compound & space group & system & functional & remark & result & experiment \\
\hline
CoMn$_{3}$Si$_{4}$Y$_{2}$ & P-4m2 & - & r²SCAN & doubtful & elastic constant C44 104.2 GPa; Poisson's ratio (Hill average) 0.206; longitudinal speed of sound in a polycrystal 6.555 km/s; transverse speed of sound in a polycrystal 3.988 km/s; elastic Debye temperature 525.0 K & - \\
Cd5Be3S7Te & Cm & - & GGA-PBEsol & - & mean electron mass 0.19 electron masses & - \\
CuGaPd$_{2}$ & P4/mmm & ε$_{biax}$ = +1.6% in the (001) plane & PET-OMat-S (machine-learned potential) & - & energy relative to the unstrained cell 2.925 meV/atom; mean in-plane stress, positive in tension 1.939 GPa & - \\
HfTi2N & Cmmm & - & BLYP & - & volume 15.4 Å³ per atom & - \\
BaIPb & R-3m & - & HSE06+D3(BJ) & - & calculated band gap 0.00 eV & - \\
O$_{8}$SrTiV$_{2}$ & P-3m1 & ε$_{biax}$ = +2.4% in the (11-20) plane & HSE & - & calculated band gap 3.74 eV & - \\
Al$_{7}$CoCu$_{4}$ & Cmm2 & P = 16 GPa & MACE-MPA-0 (machine-learned potential) & - & volume 12.7 Å³ per atom & - \\
CaO$_{6}$SeZr & P312 & - & GGA-PBEsol & - & calculated band gap 1.97 eV & - \\
wolframite-type GaO$_{4}$Ta & - & ε$_{biax}$ = -2% in the (010) plane & r²SCAN & - & volume 10.4 Å³ per atom & - \\
CrRh$_{2}$Te$_{4}$ & C2/m & - & r²SCAN & - & density of states within about 0.2 eV of the Fermi level 0.421 states/eV per atom; spin polarisation near the Fermi level 27.59 %; largest spin moment on one atom 3.481 μB & - \\
Hf2Ti4PtSb & Pm & - & PET-OMat-S (machine-learned potential) & without LO-TO splitting & top optical phonon 300 cm⁻¹ & - \\
SnSe3 & P4/nmm & - & OFR2 & - & volume 25.0 Å³ per atom & - \\
Pt3O4 & Pm-3n & -1.5% uniaxial strain along [001], other dimensions held & SG4 & doubtful & density of states within about 0.4 eV of the Fermi level 0.636 states/eV per atom & - \\
CrMnO$_{8}$Sb$_{2}$ & Cmmm & +2.25% shear, axes [010] and [100] & HSE & - & largest spin moment on one atom 3.769 μB & - \\
Mo$_{3}$Se$_{7}$Te$_{3}$Ti$_{2}$ & P3m1 & - & vdW-DF2 & doubtful: it includes the strain energy of another functional's geometry & energy of formation -0.45 eV per atom & - \\
HfPd9Ga2 & P4/mmm & - & GGA-PBEsol & - & bulk modulus 191 GPa & - \\
AuH$_{2}$NaS$_{2}$ & Pm & - & r²SCAN & - & volume 17.4 Å³ per atom & - \\
Pd2AuCuSn4 & P-3m1 & - & LAK & - & calculated band gap 0.00 eV & - \\
PTi & Fm-3m & - & GAM & - & calculated band gap 0.00 eV & - \\
Bi3RuAl2O9 & P-3m1 & - & r²SCAN & - & density 9.060 g/cm³; mean distance to the nearest neighbour 2.008 Å; lattice constant a 5.346 Å; lattice constant c 6.857 Å; mean distance from the Al site to its 6 nearest neighbours 1.884 Å & - \\
Ga$_{2}$SeTe$_{2}$ & R-3m & - & rVV10 & - & bulk modulus 42 GPa & Ga2SeTe2 (defect zincblende, periodic 2D vacancy structures, F-43m): bulk modulus 45 GPa (powder, 300 K, high-pressure X-ray diffraction in diamond anvil cell) \\
BaO$_{3}$Ta & Pm-3m & - & MS0 & - & density of states within about 0.4 eV of the Fermi level 0.235 states/eV per atom & - \\
double perovskite MnNiO$_{6}$Sc$_{2}$ & - & - & GGA-PBEsol & - & volume 9.6 Å³ per atom & - \\
Ni$_{3}$Sn$_{4}$ & P-3m1 & - & r²SCAN & - & density 8.165 g/cm³; mean distance to the nearest neighbour 2.570 Å; lattice constant a 3.783 Å; lattice constant c 10.68 Å; mean distance from the Ni site to its 6 nearest neighbours 2.581 Å & Ni3Sn4 (C2/m): density 8.65 g/cm³ (298 K) \\
MnP-type PW & - & - & GGA-PBEsol & - & volume 14.3 Å³ per atom & volume 14.39 Å³/atom (diffraction) \\
HfPd$_{7}$ & Fm-3m & P = 3 GPa & HSE & - & volume 15.1 Å³ per atom & - \\
Ge$_{3}$Ir$_{4}$V & I4/mmm & - & PBEsol+DMFT & - & largest lasting moment of a d shell in the paramagnet 1.392 μB; largest instantaneous moment of a d shell 2.188 μB; mass enhancement of the quasiparticles 2.447 & - \\
Sn2TiO4 & P42/mbc & +1.5% uniaxial strain along [110] & mBEEF & - & mean electron mass 1.30 electron masses & - \\
Ni2CuAl4 & R-3m & - & MACE-MPA-0 (machine-learned potential) & - & lowest optical phonon at the zone centre (negative if imaginary) 117.1 cm⁻¹ & - \\
NiPdPtSi$_{2}$ & Pmc2$_{1}$ & +2.4% biaxial strain in (100), no Poisson relaxation & GGA-PBEsol & - & density of states within about 0.2 eV of the Fermi level 0.167 states/eV per atom; energy relative to the unstrained cell 19.26 meV/atom; mean in-plane stress, positive in tension 9.097 GPa & - \\
CoV$_{5}$ & Cmmm & ε$_{biax}$ = +0.75% in the (001) plane & r²SCAN & - & longest distance from Co to its first shell of neighbours 2.538 Å; strain normal to the (001) plane -0.949 % & - \\
C$_{2}$H$_{3}$N & P2$_{1}$/c & P = 6 GPa & r2SCAN+D3(BJ)-ATM & - & hole mass (harmonic mean over directions) 2.493 m_e & - \\